First-principles data

[DFT-PBEsol] Zr2FeIr2CoAl2 (space group P-4m2): magnetic moment = 0.10 μ_B/atom
[AM05] Pt3Ni4 (space group R3): magnetic moment = 0.54 μ_B/atom
[DFT (LDA)] YCoC (space group P42/mmc): magnetic moment = 0.06 μ_B/atom
[DFT (LDA)] LaMnGe (space group Pmmn), 90° spin-spiral state: magnetic moment = 0.00 μ_B/atom
[DFT-PBEsol] Co10FeCu (space group Cm): magnetic moment = 1.50 μ_B/atom
[optB86b-vdW] Co2NiSn (space group P4/mmm), on the lattice of Pd2NiSn: magnetic moment = 0.58 μ_B/atom
[DFT-r2SCAN] UPSe (space group P4/nmm), +0.8% uniaxial strain along [001]: magnetic moment = 0.83 μ_B/atom [measured: unstrained UPSe (I4/mmm): saturation moment per atom = 0.3433 μB (5 K, spontaneous moment from easy-axis magnetisation)]
[PBEsol+SOC] BaMn2Pb2 (space group I4/mmm): magnetic moment = 0.00 μ_B/atom
[SOGGA11] Co3Pd2 (space group R-3m), spins alternating (11-20) planes: magnetic moment = 0.00 μ_B/atom
[DFT-PBEsol] CrPt2Sn (space group Fm-3m) (remark: not the ground state): magnetic moment = 0.90 μ_B/atom
[rMS-RPBEl] CuCoAl (space group P-62m): magnetic moment = 0.30 μ_B/atom
[DFT-r2SCAN] CoAu3 (space group Pm-3m), on the lattice of CoPt3 (remark: doubtful): magnetic moment = 0.50 μ_B/atom